Formula	Symmetry	Method	Result	measured
BaBi8Te	R3m	a learned potential, on a structure that the potential relaxed and DFT didn't	MLIP-relaxed volume (no DFT relaxation) 36.71 Å^3/atom; MLIP formation energy (MLIP-relaxed structure, no DFT relaxation) -0.256 eV per atom; ΔE_MLIP vs. competing phases (MLIP-relaxed, not DFT-relaxed) 163 meV per atom	-
Y2WO6 (yttrium oxytungstate)	Pca21	a learned potential, on a structure that the potential relaxed and DFT didn't	MLIP-relaxed volume (no DFT relaxation) 13.00 Å^3/atom; MLIP formation energy (MLIP-relaxed structure, no DFT relaxation) -3.292 eV per atom; ΔE_MLIP vs. competing phases (MLIP-relaxed, not DFT-relaxed) 62 meV per atom	Y2WO6 (P2/c): formation enthalpy -2929 kJ/mol, or -3.373 eV/atom; Y2WO6 (P212121): volume 13.01 Å³/atom (diffraction)
Zr3ZnAl	R-3m	a learned potential, on a structure that the potential relaxed and DFT didn't	MLIP-relaxed volume (no DFT relaxation) 19.56 Å^3/atom; MLIP formation energy (MLIP-relaxed structure, no DFT relaxation) -0.282 eV per atom; ΔE_MLIP vs. competing phases (MLIP-relaxed, not DFT-relaxed) 67 meV per atom	-
Lu5Y2Pd4Ag2	I4/mmm	a learned potential, on a structure that the potential relaxed and DFT didn't	MLIP-relaxed volume (no DFT relaxation) 21.55 Å^3/atom; MLIP formation energy (MLIP-relaxed structure, no DFT relaxation) -0.681 eV per atom; ΔE_MLIP vs. competing phases (MLIP-relaxed, not DFT-relaxed) 18 meV per atom	-
Na3Cu4S4	P63/mmc	a learned potential, on a structure that the potential relaxed and DFT didn't	MLIP-relaxed volume (no DFT relaxation) 18.89 Å^3/atom; MLIP formation energy (MLIP-relaxed structure, no DFT relaxation) -0.675 eV per atom; ΔE_MLIP vs. competing phases (MLIP-relaxed, not DFT-relaxed) 63 meV per atom	Na3Cu4S4 (Pbam): volume 17.96 Å³/atom (diffraction)
Zn2Si2P2O11	P1	a learned potential, on a structure that the potential relaxed and DFT didn't	MLIP-relaxed volume (no DFT relaxation) 14.42 Å^3/atom; ΔE_MLIP vs. competing phases (MLIP-relaxed, not DFT-relaxed) 32 meV per atom	-
Nb4CoBe	P4/mcc	a learned potential, on a structure that the potential relaxed and DFT didn't	MLIP-relaxed volume (no DFT relaxation) 15.06 Å^3/atom; MLIP formation energy (MLIP-relaxed structure, no DFT relaxation) -0.096 eV per atom; ΔE_MLIP vs. competing phases (MLIP-relaxed, not DFT-relaxed) 31 meV per atom	-
CuZnSn3P5	P1	a learned potential, on a structure that the potential relaxed and DFT didn't	MLIP-relaxed volume (no DFT relaxation) 22.35 Å^3/atom; MLIP formation energy (MLIP-relaxed structure, no DFT relaxation) -0.152 eV per atom; ΔE_MLIP vs. competing phases (MLIP-relaxed, not DFT-relaxed) 14 meV per atom	-
Ni3Be3Si2	R-3m	a learned potential, on a structure that the potential relaxed and DFT didn't	MLIP-relaxed volume (no DFT relaxation) 11.03 Å^3/atom; MLIP formation energy (MLIP-relaxed structure, no DFT relaxation) -0.278 eV per atom; ΔE_MLIP vs. competing phases (MLIP-relaxed, not DFT-relaxed) 138 meV per atom	-
NaZr3AsS4	P3m1	a learned potential, on a structure that the potential relaxed and DFT didn't	MLIP-relaxed volume (no DFT relaxation) 20.55 Å^3/atom; MLIP formation energy (MLIP-relaxed structure, no DFT relaxation) -1.615 eV per atom; ΔE_MLIP vs. competing phases (MLIP-relaxed, not DFT-relaxed) 53 meV per atom	-
BaGe2	Fd-3m	a learned potential, on a structure that the potential relaxed and DFT didn't	MLIP-relaxed volume (no DFT relaxation) 24.39 Å^3/atom; MLIP formation energy (MLIP-relaxed structure, no DFT relaxation) -0.383 eV per atom; ΔE_MLIP vs. competing phases (MLIP-relaxed, not DFT-relaxed) 200 meV per atom	BaGe2 (I41/amd): volume 27.93 Å³/atom (diffraction)
CsSbOS	P21	a learned potential, on a structure that the potential relaxed and DFT didn't	MLIP-relaxed volume (no DFT relaxation) 29.28 Å^3/atom; MLIP formation energy (MLIP-relaxed structure, no DFT relaxation) -1.258 eV per atom; ΔE_MLIP vs. competing phases (MLIP-relaxed, not DFT-relaxed) 73 meV per atom	-
Li3Pd3InGaGe4	Pbam	a learned potential, on a structure that the potential relaxed and DFT didn't	MLIP-relaxed volume (no DFT relaxation) 16.01 Å^3/atom; MLIP formation energy (MLIP-relaxed structure, no DFT relaxation) -0.433 eV per atom; ΔE_MLIP vs. competing phases (MLIP-relaxed, not DFT-relaxed) 47 meV per atom	-
Li2Sb	P6/mmm	a learned potential, on a structure that the potential relaxed and DFT didn't	MLIP-relaxed volume (no DFT relaxation) 18.70 Å^3/atom; MLIP formation energy (MLIP-relaxed structure, no DFT relaxation) -0.556 eV per atom; ΔE_MLIP vs. competing phases (MLIP-relaxed, not DFT-relaxed) 110 meV per atom	Li2Sb (P-62c): volume 19.83 Å³/atom (diffraction)
La3Y2Ge3	P63/mcm	a learned potential, on a structure that the potential relaxed and DFT didn't	MLIP-relaxed volume (no DFT relaxation) 27.59 Å^3/atom; MLIP formation energy (MLIP-relaxed structure, no DFT relaxation) -0.803 eV per atom; ΔE_MLIP vs. competing phases (MLIP-relaxed, not DFT-relaxed) 32 meV per atom	-
Na2ZnMnO4	P2/c	a learned potential, on a structure that the potential relaxed and DFT didn't	MLIP-relaxed volume (no DFT relaxation) 10.21 Å^3/atom; MLIP formation energy (MLIP-relaxed structure, no DFT relaxation) -1.898 eV per atom; ΔE_MLIP vs. competing phases (MLIP-relaxed, not DFT-relaxed) 2 meV per atom	-
IrCuB	Fdd2	a learned potential, on a structure that the potential relaxed and DFT didn't	MLIP-relaxed volume (no DFT relaxation) 11.61 Å^3/atom; MLIP formation energy (MLIP-relaxed structure, no DFT relaxation) -0.149 eV per atom; ΔE_MLIP vs. competing phases (MLIP-relaxed, not DFT-relaxed) -25 meV per atom	volume 11.74 Å³/atom (diffraction)
SrCuZn2	R-3m	a learned potential, on a structure that the potential relaxed and DFT didn't	MLIP-relaxed volume (no DFT relaxation) 21.87 Å^3/atom; MLIP formation energy (MLIP-relaxed structure, no DFT relaxation) -0.151 eV per atom; ΔE_MLIP vs. competing phases (MLIP-relaxed, not DFT-relaxed) 25 meV per atom	-
Mg3Ti5C2O4	R-3m	a learned potential, on a structure that the potential relaxed and DFT didn't	MLIP-relaxed volume (no DFT relaxation) 10.77 Å^3/atom; MLIP formation energy (MLIP-relaxed structure, no DFT relaxation) -1.984 eV per atom; ΔE_MLIP vs. competing phases (MLIP-relaxed, not DFT-relaxed) 71 meV per atom	-
Os2Ir3PtBe3	I4mm	a learned potential, on a structure that the potential relaxed and DFT didn't	MLIP-relaxed volume (no DFT relaxation) 11.83 Å^3/atom; MLIP formation energy (MLIP-relaxed structure, no DFT relaxation) -0.397 eV per atom; ΔE_MLIP vs. competing phases (MLIP-relaxed, not DFT-relaxed) 48 meV per atom	-
LiAlC2N4	P42/nnm	a learned potential, on a structure that the potential relaxed and DFT didn't	MLIP-relaxed volume (no DFT relaxation) 12.31 Å^3/atom; MLIP formation energy (MLIP-relaxed structure, no DFT relaxation) -0.524 eV per atom; ΔE_MLIP vs. competing phases (MLIP-relaxed, not DFT-relaxed) 117 meV per atom	-
Ti2Ga4Te	P4/nmm	a learned potential, on a structure that the potential relaxed and DFT didn't	MLIP-relaxed volume (no DFT relaxation) 17.24 Å^3/atom; MLIP formation energy (MLIP-relaxed structure, no DFT relaxation) -0.481 eV per atom; ΔE_MLIP vs. competing phases (MLIP-relaxed, not DFT-relaxed) 25 meV per atom	-
CsTa2NTe2	P4/mmm	a learned potential, on a structure that the potential relaxed and DFT didn't	MLIP-relaxed volume (no DFT relaxation) 25.05 Å^3/atom; MLIP formation energy (MLIP-relaxed structure, no DFT relaxation) -0.798 eV per atom; ΔE_MLIP vs. competing phases (MLIP-relaxed, not DFT-relaxed) 178 meV per atom	-
LiLaSiTe	P-3m1	a learned potential, on a structure that the potential relaxed and DFT didn't	MLIP-relaxed volume (no DFT relaxation) 24.23 Å^3/atom; MLIP formation energy (MLIP-relaxed structure, no DFT relaxation) -1.165 eV per atom; ΔE_MLIP vs. competing phases (MLIP-relaxed, not DFT-relaxed) 25 meV per atom	-
K5Zn3Sb3Cl2	Cm	a learned potential, on a structure that the potential relaxed and DFT didn't	MLIP-relaxed volume (no DFT relaxation) 35.60 Å^3/atom; MLIP formation energy (MLIP-relaxed structure, no DFT relaxation) -0.935 eV per atom; ΔE_MLIP vs. competing phases (MLIP-relaxed, not DFT-relaxed) 96 meV per atom	-
Pd4Zn2Si	P4/mmm	a learned potential, on a structure that the potential relaxed and DFT didn't	MLIP-relaxed volume (no DFT relaxation) 14.37 Å^3/atom; MLIP formation energy (MLIP-relaxed structure, no DFT relaxation) -0.606 eV per atom; ΔE_MLIP vs. competing phases (MLIP-relaxed, not DFT-relaxed) 88 meV per atom	-
KPdBi	P4/nmm	a learned potential, on a structure that the potential relaxed and DFT didn't	MLIP-relaxed volume (no DFT relaxation) 29.44 Å^3/atom; MLIP formation energy (MLIP-relaxed structure, no DFT relaxation) -0.326 eV per atom; ΔE_MLIP vs. competing phases (MLIP-relaxed, not DFT-relaxed) 76 meV per atom	-
Ba8As3	Pm-3m	a learned potential, on a structure that the potential relaxed and DFT didn't	MLIP-relaxed volume (no DFT relaxation) 42.99 Å^3/atom; MLIP formation energy (MLIP-relaxed structure, no DFT relaxation) -0.779 eV per atom; ΔE_MLIP vs. competing phases (MLIP-relaxed, not DFT-relaxed) 104 meV per atom	-
TiGe2F8	C2	a learned potential, on a structure that the potential relaxed and DFT didn't	MLIP-relaxed volume (no DFT relaxation) 14.45 Å^3/atom; MLIP formation energy (MLIP-relaxed structure, no DFT relaxation) -2.755 eV per atom; ΔE_MLIP vs. competing phases (MLIP-relaxed, not DFT-relaxed) 38 meV per atom	-
PbO	P213	a learned potential, on a structure that the potential relaxed and DFT didn't	MLIP-relaxed volume (no DFT relaxation) 18.63 Å^3/atom; MLIP formation energy (MLIP-relaxed structure, no DFT relaxation) -1.091 eV per atom; ΔE_MLIP vs. competing phases (MLIP-relaxed, not DFT-relaxed) 40 meV per atom	PbO (P4/nmm): volume 19.68 Å³/atom (77 K, diffraction); PbO (red, P4/nmm): formation enthalpy -52.4 kcal/mol (298 K)
W2Re5SiB2	P4/mbm	a learned potential, on a structure that the potential relaxed and DFT didn't	MLIP-relaxed volume (no DFT relaxation) 12.70 Å^3/atom; MLIP formation energy (MLIP-relaxed structure, no DFT relaxation) -0.164 eV per atom; ΔE_MLIP vs. competing phases (MLIP-relaxed, not DFT-relaxed) 59 meV per atom	-
ZrOSe	Pnma	a learned potential, on a structure that the potential relaxed and DFT didn't	MLIP-relaxed volume (no DFT relaxation) 17.97 Å^3/atom; MLIP formation energy (MLIP-relaxed structure, no DFT relaxation) -2.620 eV per atom; ΔE_MLIP vs. competing phases (MLIP-relaxed, not DFT-relaxed) 48 meV per atom	-